Computed values

* TiCu intermetallic (space group P4/nmm, no. 129), -1.5% biaxial strain parallel to (001): PET-MAD-S 1.6 (machine-learned potential) volume per atom 13.9 A^3/atom; vs experimental value: unstrained TiCu (P4/nmm): volume = 14.22 Å³/atom (diffraction)
* Co3Ni2Cu3Al8 intermetallic (space group Pmm2, no. 25), pressure: 20 GPa: EAM (force field) volume per atom 11.8 A^3/atom
* ordered MoSi0.5Ge1.5 (space group Pm, no. 6), pressure: 10 GPa: CHGNet 0.3.0 (machine-learned potential) volume per atom 14.7 A^3/atom
* cubic PbZrO3: PET-MAD-S 1.6 (machine-learned potential) volume per atom 14.4 A^3/atom; vs experimental value: PbZrO3 (Pbam): volume = 14.25 Å³/atom (300 K, diffraction)